Calculated properties

With PBE, we obtain for the (010) surface of InGaN2 (space group R-3m) (9.5 Å film) a WF of 4.7 eV.
With rev-vdW-DF2, we obtain for an isolated sheet of orthorhombic CoSBr (space group Pmmn, No. 59) (1-layer-thick film) a WF of 5.9 eV.
With LDA, we obtain for a niobium-on-tungsten substitution in a sheet of tungsten diselenide (25% Nb substitution) a WF of 5.5 eV.
Calculations on a slab cut parallel to the (11-20) plane of AuPd (~8 Å thick ({110} of the parent cubic lattice), outermost Pd replaced by Ni) with PBEsol yield a WF of 4.9 eV.
Calculations on the (10-10) surface of ScHf5 (space group P-62m) (9.5 Å film) with PBE yield a WF of 2.7 eV.
With PBE+D3(BJ), we obtain for the gold(311) surface (11.1 Å thin film) a WF of 5.0 eV. In experiments on Au (Fm-3m), the work function is 5.1 eV (photoelectric).
With optB88-vdW, we obtain for the (001) surface of CaAgZn (space group C2/m) (10.6 Å film) a WF of 2.3 eV.
Calculations on the monoclinic VTi5C6(010) surface (space group C2/m, No. 12) (9.0 Å thin film) with PBEsol yield a WF of 3.7 eV.
Calculations on an indium-on-tin substitution in a sheet of TiSnSe4 (25% In substitution) with LDA yield a WF of 6.1 eV.
With r2SCAN, we obtain for the trigonal Fe2Mn(10-10) surface (space group P-3m1, No. 164) (6.8 Å thin film) a WF of 4.0 eV.
With PBE, we obtain for the tetragonal InZn2LaAs(100) surface (space group P4/nmm, No. 129) (4.7 Å thin film) a WF of 4.1 eV.
Calculations on the orthorhombic NiCoIrSi6(100) surface (space group Imm2, No. 44) (5.7 Å thin film) with PBE yield a WF of 4.7 eV.
With MS2, we obtain for an isolated sheet of rhombohedral tantalum disulfide (space group R-3m, No. 166) (N = 2 layers) a WF of 5.2 eV. Measurements on TaS2 (P63/mmc) find a work function of 5.6 eV.
Calculations on the (0001) surface of Mn3Sn (space group P63/mmc) (6.4 Å film) with vdW-DF-C09 yield a WF of 4.4 eV.
Calculations on the tetragonal ordered In0.5Ga0.5Bi(001) surface (space group P-4m2, No. 115) (4.7 Å thin film) with PBE+D4 (remark: doubtful: the k-mesh, or the interpolation on it, may be too coarse) yield a WF of 4.4 eV.
Calculations on the EuGe2-type calcium disilicide(11-20) surface (15.5 Å thin film) with LDA yield a WF of 4.1 eV.